First-principles data

Calculations on Ti<sub>2</sub>Pd<sub>9</sub>Sb in P4/mmm, #123 with r²SCAN yield an Im ε<sub>inter</sub> at ħω = 3 eV of 23 and an Im ε<sub>inter</sub> at ħω = 5 eV of 6.5.

With r²SCAN, we obtain for LaF<sub>3</sub> in Pmmn, #59 a main component V<sub>zz</sub> of the EFG tensor at La of -7.57 ×10²¹ V/m², an electric field gradient asymmetry η at the lanthanum nucleus of 0.07, a magnitude of C<sub>Q</sub>(La) of 37.7 MHz and a maximum lanthanum nuclear quadrupole resonance (NQR) frequency of 8.08 MHz. Experiment gives LaF3 (P-3c1) a field gradient asymmetry of 0.82 (for La, by nuclear magnetic resonance, on a powder) and a quadrupole coupling of 15.9 MHz (for La, for ¹³⁹La, by nuclear magnetic resonance, on a powder).

Calculations on SrIrF<sub>6</sub> in C2/m, #12 with r²SCAN yield a hole effective mass along [10−1] of 8.9 m_e and a m<sub>h</sub>* perpendicular to that direction of 18 m_e.

With r2SCAN+rVV10 shifted to the HSE06 gap, we obtain for PSe in P21/c a n(589 nm) at 46° from c of 2.67, a refractive index at 589 nm for light polarized at 20° to a of 2.71 and a refractive index along the b axis at 589 nm of 3.04.